V4InC2As in P-6m2 by PET-OMAD-S (machine-learned potential) → enthalpy of formation -0.5 eV per atom
NbFeF6 in Fm-3m, cubic, +1% equibiaxial strain in (001) by r2SCAN meta-GGA (remark: doubtful: the cells may be in different spin or electronic states, so their differences needn't come from the stated change) → DOS near E_F (about ±0.2 eV) 0.587 states/eV per atom, largest on-site spin moment 3.565 μ_B, strain energy E_s -9.405 meV atom⁻¹, half-trace of the in-plane stress tensor (compression negative) 0.312 GPa
VRhSb in F-43m, at 2.5 GPa by HSE06 hybrid DFT → DOS near E_F (about ±0.2 eV) 0.510 states/eV per atom, spin polarization ratio near the Fermi energy 23.53 %, largest on-site spin moment 1.811 μ_B
Al2BaO4 in Ama2, orthorhombic by r2SCAN meta-GGA → first-shell O bond distance (max.) 1.756 Å
AuRbS in Cmcm, orthorhombic by r2SCAN+D3(BJ) → average volume per atom 29 A^3/atom; vs measured: volume = 29.63 Å³/atom (diffraction)
Y2Rh3Al in R-3m by HSE06 hybrid DFT → computed E_g 0.0 eV
Ga5AgSc3 in P-62m, hexagonal by DFT-LDA → average volume per atom 17 A^3/atom
FeMn2Ta3 in P4/mmm, tetragonal, in the V3Mn2Fe lattice by DFT (PBEsol) → magnetization M 0.1 μB/atom
TiHf2N2 in R3m, rhombohedral by r2SCAN meta-GGA → c-axis resistivity–mean free path product 15.61 10⁻¹⁶ Ω m²
PdPt7In4 in P-1 by HSE06 hybrid DFT → DOS near E_F (about ±0.4 eV) 0.268 states/eV per atom, mixing energy relative to Pd2In and Pt2In in the C2/m structure -9.370 meV atom⁻¹
Ru2Mg2P in P4/mbm, tetragonal by HSEsol → computed E_g 0.0 eV
2H-AlN, -2.4% equibiaxial strain in (10-10) by PBEsol+D3(BJ) → strain energy E_s 15.33 meV atom⁻¹, half-trace of the in-plane stress tensor (compression negative) -9.779 GPa
MnEuSbF in Pmmn, orthorhombic, 3 GPa by r2SCAN meta-GGA → magnetization M 0.0 μB/atom
Cd5ZnS2Te4 in P3m1, trigonal by DFT (PBEsol) → bulk modulus B 47 GPa
RhV in Pmma, orthorhombic by HSE06 hybrid DFT → DOS near E_F (about ±0.2 eV) 0.725 states/eV per atom, average Fermi velocity 4.391 10⁵ m/s
BaSrPdGa in R3m, at 4 GPa by vdW-DF2 → average volume per atom 33 A^3/atom
BaMgSiSn2 in I-4m2 by r2SCAN meta-GGA (remark: without LO-TO splitting) → top zone-centre optical mode 234 1/cm
LuKSe2 in P-3m1, trigonal, -1% equibiaxial strain in (10-10) by r2SCAN+D3(BJ)-ATM+SOC → average volume per atom 27 A^3/atom
Pd3NiNb4Ta4 in I4mm, tetragonal, 3 GPa by r2SCAN meta-GGA (remark: without LO-TO splitting) → top zone-centre optical mode 259 1/cm
VNa3H6 in R-3, rhombohedral, in the Na3CrH6 lattice by r2SCAN meta-GGA → mean NN distance 1.910 Å, avg. NN distance at the V site (6 neighbors) 1.768 Å
CuIrMo2 in Fmmm, orthorhombic by HISS → computed E_g 0.0 eV
CdLiKS2 in I-4m2, tetragonal by r2SCAN meta-GGA → electron band mass 0.27 m_0
Pb2SrCs2Se4 in C2/m, monoclinic, -1.5% equibiaxial strain in (001), other strain components zero by r2SCAN meta-GGA → strain energy E_s 2.661 meV atom⁻¹, half-trace of the in-plane stress tensor (compression negative) -0.799 GPa
Sr2PbO4 in Cmce by TASK (remark: doubtful) → harmonic average of the effective mass of holes over crystal directions 0.746 m_0
Heusler AlIr2Mn in Fm-3m, cubic by HSE06 hybrid DFT → average volume per atom 14 A^3/atom
HfTiRu2 in Fm-3m by DFT (PBEsol) (remark: without LO-TO splitting) → top zone-centre optical mode 235 1/cm
cubic antiperovskite Ca3NSb, 4.5 GPa by AM05 → average volume per atom 21 A^3/atom; vs measured: Ca3NSb (Pm-3m) at ambient pressure: volume = 22.87 Å³/atom (diffraction)
hexagonal close-packed Pt by BEEF-vdW → computed E_g 0.0 eV; vs measured: Pt (Fm-3m): band gap = 0 eV (a metal, no gap)
BiScSe3 in P2_1/m, monoclinic by GLLB-SC → harmonic average of the effective mass of holes over crystal directions 0.557 m_0
Ag4CaBaSi4 in Cmmm, orthorhombic by HSE06 hybrid DFT → bulk modulus B 72 GPa
SrLaPt2Ge6 in Amm2 by PET-OMat-S (machine-learned potential) (remark: without LO-TO splitting) → top zone-centre optical mode 241 1/cm
HfBaAs2O8 in P-3, trigonal by MACE-MPA-0+D3(BJ) (machine-learned potential) → bulk modulus B 38 GPa